PBEsol run on BiInSb2Se6 [Imm2] finished: heat of formation = -0.17 eV/atom
r²SCAN run on chalcopyrite ZnSiP2, -1% isotropic strain within the (100) plane finished: c = 10.35 Å, calculated density = 3.459 g/cc, mean nearest-neighbour (NN) spacing = 2.271 Å, minimum first-shell distance around Si = 2.244 Å, longest Si bond length in the first coordination shell = 2.246 Å, out-of-plane strain normal to (100) = 0.880 %; vs experiment: unstrained ZnSiP2 (I-42d): a = 5.4, c = 10.44 Å, density = 3.39 g/cm³ (X-ray)
PBEsol run on Ti5Mn3Ge4 [C2/m] (remark: doubtful: the cell and its end members may not have kept one structure) finished: alloy formation enthalpy from the I4/mmm parent compounds Mn2Ge and Ti2Ge = -135.3 meV atom⁻¹
PBEsol run on TiPtNiZn [F222] finished: calculated band gap = 0.00 eV
PBEsol run on KScZr2O6 [Imm2] finished: heat of formation = -3.18 eV/atom
vdW-DF3-opt1 run on Sr2AuSb [P4/mmm] finished: mean atomic volume = 29.2 Å3/atom
r²SCAN run on CdHgZn2Te4 [Cm], [100] axis strained by +2%, remaining dimensions unchanged finished: energy difference ΔE with respect to the unstrained lattice = 3.019 meV atom⁻¹, stress along the uniaxial loading direction (positive for tension) = 1.503 GPa
MACE-MPA-0 (machine-learned potential) run on Y2Ti2SiGe [Imma] finished: polycrystalline transverse sound velocity = 3.275 km/s, Debye temperature from elastic constants = 394.2 K
HSE06 run on NiCuPb2 [P-3m1] finished: Debye temperature from elastic constants = 198.1 K
HSE06 run on InAl2GaAs2Sb2 [Pm] finished: calculated band gap = 0.70 eV
revTPSS run on Ga3AlN2As2 [Cmm2] finished: electronic density of states near the Fermi level (within about 0.2 eV) = 0.161 states/eV per atom
HSE06 run on IrRhCdGa [F-43m] finished: electronic density of states near the Fermi level (within about 0.2 eV) = 0.229 states/eV per atom, mean Fermi velocity ⟨vF⟩ = 9.983 10⁵ m/s, VRH shear modulus G = 69.25 GPa, Young's modulus (Voigt–Reuss–Hill average) = 186.2 GPa, elastic stiffness constant C11 = 281.8 GPa, elastic stiffness constant C12 = 158.5 GPa
r²SCAN run on In4PSb3 [R3m] finished: calculated density = 5.420 g/cc, mean nearest-neighbour (NN) spacing = 2.729 Å, lattice parameter a = 4.523 Å, c = 44.38 Å, average distance from the In site to its 4 nearest neighbors = 2.773 Å
DSH run on SnSiO4 [I-4], under 10 GPa finished: calculated band gap = 6.13 eV
PBEsol+DMFT run on TiTaCr4 [F-43m] finished: maximum long-time d-shell magnetic moment in the paramagnetic phase = 0.136 Bohr magnetons, maximum equal-time d-shell moment = 1.976 Bohr magnetons, mass enhancement m*/m = 1.218
rVV10 run on SO2 [P212121] (remark: without LO-TO splitting) finished: ω_max(Γ) = 1237 cm^-1; vs experiment: SO2 (Aea2): highest zone-centre phonon = 1322 cm⁻¹ (infrared absorption)
SevenNet-0 (machine-learned potential) run on TiW2C2 [Immm] finished: compression modulus = 255 GPa
mBEEF run on CoPd [P4/mmm] (remark: not the ground state) finished: mean atomic volume = 13.4 Å3/atom
r²SCAN+SOC run on HfAuCu4 [F-43m], -1% isotropic strain within the (001) plane finished: mean atomic volume = 13.4 Å3/atom
HSE06 run on LiScS2 [I41/amd] finished: calculated Eg^dir = 2.278 eV
LDA run on Fe2CoB2 [P2/m] finished: electronic density of states near the Fermi level (within about 0.4 eV) = 1.032 states/eV per atom, near-EF spin polarization = -48.65 %, maximum local spin moment = 1.565 Bohr magnetons
SevenNet-l3i5 (machine-learned potential) run on AgMn2GaTe4 [I-42m] finished: heat of formation = -0.21 eV/atom
r²SCAN run on RbKLiRhH6 [P3m1] finished: calculated density = 2.756 g/cc, mean nearest-neighbour (NN) spacing = 1.943 Å, lattice parameter a = 5.843 Å, c = 4.900 Å, average distance from the Li site to its 6 nearest neighbors = 2.005 Å
r²SCAN run on Ba2SrWO6 [Fm-3m] finished: εs = 91.6
r²SCAN run on Cs4Cu4Te3Se [Cm] finished: electron band mass = 0.37 m₀
PBEsol run on La2AuSb [P4/mmm] finished: Debye temperature from elastic constants = 175.3 K
PET-MAD-S 1.6 (machine-learned potential) run on ZnHfN2 [I-42d] finished: elastic stiffness constant C44 = 80.17 GPa, Hill-averaged Poisson ratio = 0.337, polycrystalline longitudinal sound velocity = 5.099 km/s, polycrystalline transverse sound velocity = 2.526 km/s, Debye temperature from elastic constants = 356.1 K
PBEsol run on Sc2S [P-3m1] finished: electronic density of states near the Fermi level (within about 0.2 eV) = 0.952 states/eV per atom, mean Fermi velocity ⟨vF⟩ = 2.160 10⁵ m/s, orientationally averaged unscreened plasma frequency = 2.562 eV, Drude plasma frequency for light polarized in the basal plane = 2.502 eV, Drude plasma frequency for light polarized along c = 2.678 eV, (ρλ)_avg over directions = 20.07 10⁻¹⁶ Ω m²
vdW-DF3-opt2 run on KSeS7 [Cm] finished: mean atomic volume = 26.6 Å3/atom
HSE06 run on Au3SnBi2 [I4/mmm] finished: mean atomic volume = 24.8 Å3/atom
HSEsol run on ZrPd2P2 [P-3m1] finished: mean atomic volume = 16.0 Å3/atom
MACE-MPA-0 (machine-learned potential) run on Co2Al2Si [P-3m1], [0001] axis strained uniaxially by -2% finished: lowest Γ-point phonon frequency excluding acoustic modes (imaginary reported as negative) = 199.2 cm^-1